PrRuSi (P4/nmm): theory against experiment

Lattice constant c. Calculations give 6.709 Å with GGA-PBEsol. Experiment gives 6.88 Å (diffraction).

Volume. Calculations give 21.13 Å³/atom with GGA-PBE, 19.42 Å³/atom with GGA-PBEsol, 21.1 Å³/atom with SevenNet-0 (machine-learned potential), 20.98 Å³/atom with r²SCAN and 21.03 Å³/atom with PET-OMat-S (machine-learned potential). Measurements give 20.15 Å³/atom (diffraction).

Lattice constant a. Calculations give 4.164 Å with GGA-PBEsol. Measurements give 4.192 Å (diffraction).